Calculated properties

formula; space group; method; result; lab value
tetragonal BaSrGa2Al2; P4mm; r2SCAN meta-GGA; "avg. Bader charge (Ba) 1.08 e; avg. Bader charge (Sr) 1.27 e; avg. Bader charge (Ga) -1.63 e; avg. Bader charge (Al) 0.46 e"; -
tetragonal FePd12Pt3; P4/mmm; r2SCAN meta-GGA; volume 15 Å³/atom; -
orthorhombic CeBr3; Cmcm; r2SCAN+rVV10; "electron DOS effective mass 46 m_0; conduction-band effective DOS at 300 K 7.7e+21 cm^-3; separation between the lowest conduction band and the next one of the same spin 0.00 eV; hole density-of-states effective mass 22 m_0; effective density of states in the valence band at 300 K 2.6e+21 cm^-3; energy offset ΔE to the next same-spin valence band 1.25 eV"; -
cubic ScZrAgIn; F-43m; r2SCAN meta-GGA; "interband ε_2 at 0.5 eV 53; interband ε_2 at 0.75 eV 54; interband ε_2 at 1 eV 34; interband ε_2 at 1.25 eV 26; interband ε_2 at 1.5 eV 19; interband ε_2 at 2 eV 14"; -
Sr2Pd4Ge3Bi; P-4m2; r2SCAN meta-GGA; "CIELAB lightness L* 83; redness (a*) -3; CIELAB b* 24; C*_ab 24"; -
half-Heusler ZrPdPb; F-43m; r2SCAN shifted to the HSE06 gap; "zero-frequency electronic refractive index 4.44; high-frequency dielectric constant ε_∞ 19.7; 589 nm refractive index 5.12; optical absorption edge at 1 μm⁻¹ (direct transitions only) 1.39 eV; calculated absorption onset relative to the band gap 0.87 eV; optical absorption edge at 10 μm⁻¹ (direct transitions only) 1.60 eV"; -
tetragonal Ca2Ni4InSn3; P-4m2; r2SCAN meta-GGA; "unscreened Drude plasma frequency ħω_p 4.63 eV; lowest principal unscreened plasma frequency 3.91 eV; energy of the lowest-lying plasmon 12.59 eV; LSPR quality factor −ε′/ε″ (λ = 633 nm) 0.50; solar absorptance of an opaque sample 37 %; visible light transmission (VLT) through a 10 nm film 38 %"; -
hexagonal LaY2In6; P6/mmm; r2SCAN meta-GGA; "elastic stiffness constant C11 96.9 GPa; elastic stiffness constant C12 50.5 GPa; elastic stiffness constant C13 47.2 GPa; elastic stiffness constant C33 74.8 GPa; elastic stiffness constant C44 51.0 GPa"; -
tetragonal Pd4Cu3Ga; I4/mmm; r2SCAN meta-GGA; ρλ along the worst axis 16.2 ×10⁻¹⁶ Ω m²; -
monoclinic C15H10N2O2S; Cc; r2SCAN+rVV10; volume 11 Å³/atom; -
rhombohedral Cs2LiNp3O12; R-3m; HSE06 hybrid DFT; "calculated E_g^dir 2.74 eV; calculated energy gap including spin-orbit interaction 2.30 eV; calculated SOC-corrected minimum direct gap 2.30 eV"; -
monoclinic Na2MnSe3; C2/m; r2SCAN meta-GGA; "minimum Mn–Se interatomic distance 2.51 Å; minimum Na–Se interatomic distance 2.81 Å"; -
trigonal LiBaCoH6; P312; r2SCAN shifted to the HSE06 gap; "refractive index perpendicular to the c axis at 589 nm 1.95; real part of the refractive index for E ∥ c at 589 nm 1.99"; -
trigonal CsCaErBr6; P312; r2SCAN+rVV10; "electron DOS effective mass 6.6 m_0; conduction-band effective DOS at 300 K 4.3e+20 cm^-3; energy separation to the next conduction band 0.00 eV; m_h 5.4 m_0; hole density-of-states effective mass 11 m_0; effective density of states in the valence band at 300 K 9.7e+20 cm^-3"; -
hexagonal Y2Zn17; P6_3/mmc; r2SCAN meta-GGA; volume 15 Å³/atom; Y2Zn17 (R-3m): volume 16.07 Å³/atom (diffraction)
tetragonal Mg2RhPd; P4/mmm; r2SCAN meta-GGA; "width of the photon-energy range with hyperbolic dispersion 0.00 eV; mean imaginary part of the interband dielectric function from 800 to 2500 nm 26"; -
tetragonal Pd5BiSe2; I4/mmm; r2SCAN+rVV10; "interband ε_2 at 3 eV 9.6; interband ε_2 at 5 eV 6.6"; -
tetragonal Y4CuGa3; P4/mmm; r2SCAN meta-GGA; "shear modulus 40.3 GPa; E-modulus 102 GPa; lateral contraction ratio ν 0.26; mass density 5.84 g cm⁻³; bulk modulus under hydrostatic loading 72.0 GPa; universal anisotropy index A^U 0.56"; -
Rb2KTlI4; P2/m; r2SCAN+rVV10; "Tl 6p orbital occupancy per atom 0.9; I 5p orbital occupancy per atom 5.6; VBM-referenced center of mass of the occupied I 5p partial DOS -0.99 eV"; -
orthorhombic Zr2NiSi3; Fmmm; r2SCAN meta-GGA; "Re(ε) at 633 nm 8.1; dielectric loss factor ε″ at 633 nm wavelength 22"; -
Tl-2212 (Tl2Ba2CaCu2O8); -; r2SCAN meta-GGA; "d ln M/d ln V 0.46; bulk modulus under hydrostatic loading 86.8 GPa"; bulk modulus 120 GPa (adiabatic)
tetragonal LaCoIrGe2; I-4m2; r2SCAN meta-GGA; "shear modulus 57.2 GPa; E-modulus 148 GPa; lateral contraction ratio ν 0.29; mass density 9.73 g cm⁻³; bulk modulus under hydrostatic loading 117 GPa; universal anisotropy index A^U 0.38"; -
NiRh6Ir; C2/m; r2SCAN meta-GGA; "EFG V_zz (Ni) 1.35 ×10²¹ V/m²; electric field gradient asymmetry η at the nickel nucleus 0.43; magnitude of C_Q(Ni) 5.29 MHz; highest pure quadrupole resonance frequency of nickel 2.73 MHz"; -
orthorhombic CaCuScTeS2; Cmcm; r2SCAN meta-GGA; "EFG V_zz (Te) 10.9 ×10²¹ V/m²; electric field gradient asymmetry η at the tellurium nucleus 0.14; EFG V_zz (S) 2.85 ×10²¹ V/m²; electric field gradient asymmetry η at the sulfur nucleus 0.76; magnitude of C_Q(S) 4.79 MHz; highest pure quadrupole resonance frequency of sulfur 2.62 MHz"; -